Simulation summary

With r2SCAN, we obtain for AuLa2Rh (space group P21/m) a volume per atom of 26.0 Å³/atom.
Calculations on Bi4S3Te3 (space group R3m) with r2SCAN+D4 yield a volume per atom of 30.6 Å³/atom.
With r2SCAN+rVV10, we obtain for I4NaSb (space group C2/m) a volume per atom of 38.7 Å³/atom.
With r2SCAN+rVV10, we obtain for rock-salt CaO (space group Fm-3m) a volume per atom of 13.6 Å³/atom. In the lab, it shows a volume of 13.92 Å³/atom (298 K, diffraction).
With r2SCAN, we obtain for N5Sc4Zr (space group I4/m) a volume per atom of 11.5 Å³/atom.
Calculations on ZnBeTe2 (space group I-42d) with r2SCANh yield a volume per atom of 25.4 Å³/atom.
With r2SCAN, we obtain for murchisite (Cr5S6) (space group P-31c) a volume per atom of 16.6 Å³/atom. In experiments on it, the volume is 16.21 Å³/atom (diffraction).
With r2SCAN+rVV10, we obtain for MgTc (space group P4/nmm) a volume per atom of 16.6 Å³/atom.
Calculations on CoFe4V (space group P4/mmm) with r2SCAN yield a volume per atom of 11.8 Å³/atom.
With r2SCAN, we obtain for InIr2Zr (space group R-3m) a volume per atom of 17.5 Å³/atom.
With HSE06, we obtain for Aurivillius-phase BaBi2O9Ta2 (space group I4/mmm) a volume per atom of 13.7 Å³/atom. In experiments on it, the volume is 14.09 Å³/atom (diffraction).
With r2SCAN, we obtain for Sm2InTe (space group P4/mmm) a volume per atom of 28.6 Å³/atom.